First-principles data

Within M05, Ba2ZnO2Cl2 (C2/m) is found to have a calculated smallest direct gap of 6.952 eV.
Within HSE, InAsO4 (I41/amd) is found to have a calculated smallest direct gap of 3.860 eV.
Within B3LYP, BaSiP2O8 (C2/m) (-3% strain applied along the [010] axis) is found to have a calculated smallest direct gap of 7.694 eV.
Sn2GeS5Se (P3m1) was studied in r²SCAN, where its calculated smallest direct gap equals 0.981 eV.
Within HLE17, ZnAl4As4S (R3m) (+2.4% biaxial strain parallel to (0001)) is found to have a calculated smallest direct gap of 2.014 eV.
Within DFT-LDA, GaAl3N4 (P3m1) (uniaxial [0001] strain of +2.4%, laterally clamped) is found to have a calculated smallest direct gap of 3.133 eV. In experiments on GaAl3N4 (alloy, P63mc), the band gap is 5.2 eV (film, doped, 295 K, photoluminescence).
CaRhO6Br (P312) (keeping the CaRhO6I lattice) was studied in LAK, where its calculated smallest direct gap equals 1.044 eV.
Within HSE, Mg3ZnO4 (Pm-3m) (-1.5% strain applied along the [111] axis) is found to have a calculated smallest direct gap of 5.306 eV.
KYIn2Br6 (R3) was studied in HSE, where its calculated smallest direct gap equals 4.346 eV, its hole mass (harmonic mean over directions) equals 1.715 m_e, its shear modulus (Hill average) equals 3.24 GPa, its Young's modulus (Hill average) equals 8.89 GPa, its elastic constant C11 equals 18.78 GPa and its elastic constant C12 equals 14.00 GPa.
Within HSE, MnAlSn (I4mm) is found to have a calculated smallest direct gap of 1.989 eV.
Within SG4, CsRbLi2Te2 (P4mm) (keeping the CsRbLi2Se2 lattice) is found to have a calculated smallest direct gap of 2.005 eV.
Mg3Zn3S2Se4 (Cm) (uniaxial [010] strain of +2%, laterally clamped) was studied in revPBE0, where its calculated smallest direct gap equals 3.699 eV.
Within GFN1-xTB (tight binding), SiN2 (Pa-3) (+2% uniaxial strain along [111]) is found to have a calculated smallest direct gap of 6.841 eV.
Within TASK, K4BeP2 (R-3m) is found to have a calculated smallest direct gap of 3.424 eV.
Within HSE, Al2PSb (Pmc21) (+2.4% uniaxial strain along [001], other dimensions held) is found to have a calculated smallest direct gap of 1.479 eV.
Within HSE, Li2In2STe3 (C2) is found to have a calculated smallest direct gap of 2.242 eV and a hole mass (harmonic mean over directions) of 0.410 m_e.